With DFT (PBE), we obtain for Sn2GeS3 (P-3m1, no. 164) a volume per atom of 23 Å^3/atom. Calculations on KNiAlF6 (Imma, no. 74) with PBE+U yield a volume per atom of 14 Å^3/atom. With MACE-MPA-0+D3(BJ) (machine-learned potential), we obtain for GeSiO4 (P21) a volume per atom of 15 Å^3/atom. Calculations on SnSTe (R3m, no. 160) with DFT (r2SCAN) yield a volume per atom of 28 Å^3/atom. With DFT (PBEsol), we obtain for SnGeSi (Imm2, no. 44) (uniaxial [100] strain of +1%) a volume per atom of 26 Å^3/atom. Calculations on CeBrCl2 (Pm) with PET-OMat-S (machine-learned potential) yield a volume per atom of 28 Å^3/atom. Calculations on NaLiNb2O6 (R3, no. 146) ((0001) biaxial strain, ε = -2%) with DFT (PBEsol) yield a volume per atom of 11 Å^3/atom. Calculations on HfRhGe (P-62m, no. 189) (at 8 GPa) with DFT (r2SCAN) yield a volume per atom of 16 Å^3/atom. Calculations on Cd3HgSTe3 (Pm, no. 6) with Stillinger-Weber (force field) yield a volume per atom of 31 Å^3/atom. With PET-OMat-S (machine-learned potential), we obtain for PbZrO3 (Amm2) (+1% biaxial strain in the (010) plane) a volume per atom of 15 Å^3/atom. Experiment gives unstrained PbZrO3 (Amm2) a volume of 14.36 Å³/atom (diffraction). Calculations on HfO2 (P42/nmc) (-2% biaxial strain in the (001) plane) with CHGNet 0.3.0 (machine-learned potential) yield a volume per atom of 11 Å^3/atom. Measurements on unstrained HfO2 (P21/c) find a volume of 11.53 Å³/atom (diffraction). With DFT (LDA), we obtain for ordered Si0.5Ge0.5 (P-6m2, no. 187) ((10-10) biaxial strain, ε = -1.5%) a volume per atom of 20 Å^3/atom. With WC, we obtain for MgZn5O6 (P-3m1, no. 164) a volume per atom of 10 Å^3/atom. With MACE-MPA-0 (machine-learned potential), we obtain for SnS2 (tin disulfide) (P6_222, no. 180) a volume per atom of 37 Å^3/atom. Calculations on Pt7Rh (P4/mmm, no. 123) with DFT (PBEsol) yield a volume per atom of 15 Å^3/atom. Calculations on Mn4Sn2CN (P-3m1) with PET-OMat-S (machine-learned potential) yield a volume per atom of 13 Å^3/atom. With DFT (PBEsol), we obtain for rutile tin dioxide (P4_2/mnm, no. 136) ((001) biaxial strain, ε = +3.6%) a volume per atom of 13 Å^3/atom. As measured, unstrained SnO2 (P42/mnm) has a volume of 11.92 Å³/atom (diffraction). Calculations on ordered Hf0.5Ti0.5O2 (P-4m2, no. 115) with PET-OMAD-S (machine-learned potential) yield a volume per atom of 10 Å^3/atom. Calculations on In3AsSb2 (I-4m2, no. 119) with rSCAN yield a volume per atom of 33 Å^3/atom. With rigid-ion Morse (force field), we obtain for NiAs-type barium oxide a volume per atom of 21 Å^3/atom. Calculations on ordered In0.5Ga0.5N (P3m1, no. 156) (at 6 GPa) with GFN1-xTB (tight binding) yield a volume per atom of 14 Å^3/atom. Calculations on La2Ni2GaAs (Imm2) (+1.5% biaxial strain in the (001) plane) with SevenNet-0 (machine-learned potential) yield a volume per atom of 21 Å^3/atom. With DFT (LDA), we obtain for Re2MoO9 (P4/mmm, no. 123) ((110) biaxial strain, ε = +1.5%) a volume per atom of 13 Å^3/atom. Calculations on BiSeBr (bismuth selenobromide) (Pnma, no. 62) with PBE+D3(BJ) yield a volume per atom of 29 Å^3/atom.